Crystal & Symmetry & Case & Method & Result & experiment \\
\hline
normal spinel Mg2SnO4 & Fd-3m & - & SevenNet-l3i5 (machine-learned potential) & heat of formation -2.24 eV/atom & - \\
Cr₂YRbO₆ & P4/mmm, tetragonal & under uniaxial strain of -2.4% in the [100] direction & HSEsol & maximum local spin moment 1.809 Bohr magnetons & - \\
zinc oxide & F4̄3m, cubic & -4.5% (110) biaxial strain & PET-OMat-S (machine-learned potential) & average volume per atom 11.8 Å^3/atom & unstrained ZnO (P63mc): volume 11.90 Å³/atom (298 K, diffraction) \\
Lu2ScGa9 & P-3m1 & - & RPBE & average DOS within approximately ±0.4 eV of the Fermi level 0.378 states/eV per atom & - \\
WC-type molybdenum mononitride & P6̄m2, hexagonal & +2.4% (0001) biaxial strain & r²SCAN & (0001) out-of-plane strain -1.377 % & - \\
VNi2 & I4/mmm & - & PBE & heat of formation -0.21 eV/atom & - \\
Zn₂ScAu & Fm3̄m, cubic & cell parameters taken from AuAgZn₂ & revPBE & lowest optical-branch frequency at the BZ center (negative for an imaginary mode) 143.3 cm⁻¹ & - \\
orthorhombic NiLi₂O₂ & - & - & rev-vdW-DF2 & bulk modulus B0 99 GPa & - \\
Zn2As2O7 & C2/m & on the lattice of Zn2V2O7 & PBEsol & theoretical Eg 1.52 eV & - \\
InSbCl₃I₃ & P3, trigonal & cell parameters taken from BiSbCl₃I₃ & PBE+D3(BJ) & average nearest-neighbor distance 2.726 Å; ⟨d⟩ from the In site to its 6 NNs 2.755 Å & - \\
Sr3Hf2SnO9 & P-3m1 & - & SevenNet-0 (machine-learned potential) & lowest optical-branch frequency at the BZ center (negative for an imaginary mode) -110.0 cm⁻¹ & - \\
ZnMgO₂ & Amm2, orthorhombic & - & PBEsol & theoretical lowest direct band-gap energy E_dir 3.005 eV & ZnMgO2 (alloy, P63mc): band gap 4.5 eV (film) \\